DFT results

Compound; Space group; System; expt.; Theory; Result
Au2Th; #191; -; -; DFT-LDA; lowest optical phonon frequency at Γ (imaginary shown as negative) 67.67 cm⁻¹
Cs5Cl4I; P4/mmm; -; -; DFT (PBE); lowest optical phonon frequency at Γ (imaginary shown as negative) -30.40 cm⁻¹
InGaSb2; P3m1; at 1.5 GPa; -; PET-OMAD-S (machine-learned potential); lowest optical phonon frequency at Γ (imaginary shown as negative) 30.29 cm⁻¹
rock-salt rubidium bromide; #225; -1% biaxial strain in the (001) plane; "unstrained RbBr (Fm-3m): refractive index = 1.553 (powder, at 589 nm, grain immersion in white light); unstrained RbBr (NaCl structure, Fm-3m): electronic permittivity = 2.33 (square of refractive index)"; DFT (PBEsol); "lowest optical phonon frequency at Γ (imaginary shown as negative) 82.88 cm⁻¹; average high-frequency dielectric constant 2.610; n∞ (orientational average) 1.616; extraordinary minus ordinary refractive index -0.004"